Computed values

calcium monosilicide (No. 225) by revPBE => density of states within about 0.2 eV of the Fermi level 1.964 states/eV per atom, mean Fermi velocity 2.987 10⁵ m/s
GdCu₆Al₆ (No. 71) by PBE+U => net magnetic moment 0.00 μB/atom
In₄P₂AsSb (No. 25) by PET-OMat-S (machine-learned potential) => volume 29.6 Å³/atom
Co₂WMoO₈ (No. 3), uniaxial strain ∥ [100]: -2.4% by PBEsol+U => largest spin moment on one atom 2.684 μB
Zr₇NiSi₈ (No. 6) by MACE-MPA-0 (machine-learned potential) (remark: without LO-TO splitting) => highest zone-center phonon frequency 371 cm-1
SnSi7 (P-43m), +0.5% biaxial strain in the (001) plane by GW (G0W0 from PBEsol) => calculated band gap 0.57 eV
Sc₅InAlN₇ (No. 8) by PET-OMat-S (machine-learned potential) => bulk modulus 190 GPa
MgZn5O6 (R3), +2% biaxial strain in the (0001) plane by DFT-PBE => mean electron effective mass 0.20 m_e
InAgO (No. 111) by DFT-PBEsol => density 6.716 g/cm³, mean distance to the nearest neighbour 2.124 Å, lattice constant a 5.164 Å, lattice constant c 8.851 Å, mean distance from the Ag site to its 2 nearest neighbours 2.056 Å
ScAg2 (I4/mmm), +1.5% uniaxial strain along [110] by DFT-PBE => density of states within about 0.2 eV of the Fermi level 0.432 states/eV per atom, energy relative to the unstrained cell 2.066 meV/atom, uniaxial stress, positive in tension 2.148 GPa
zirconium silicon sulfide (No. 129), biaxially strained by +1.6% in the (110) plane by DFT-PBEsol => calculated band gap 0.00 eV; vs experiment: unstrained ZrSiS (tetragonal layered, P4/nmm): band gap = 0 eV (metallic, no gap)
beta-copper(I) bromide by DFT-PBE => calculated smallest direct gap 0.206 eV; vs experiment: CuBr (F-43m): band gap = 2.94 eV (298 K)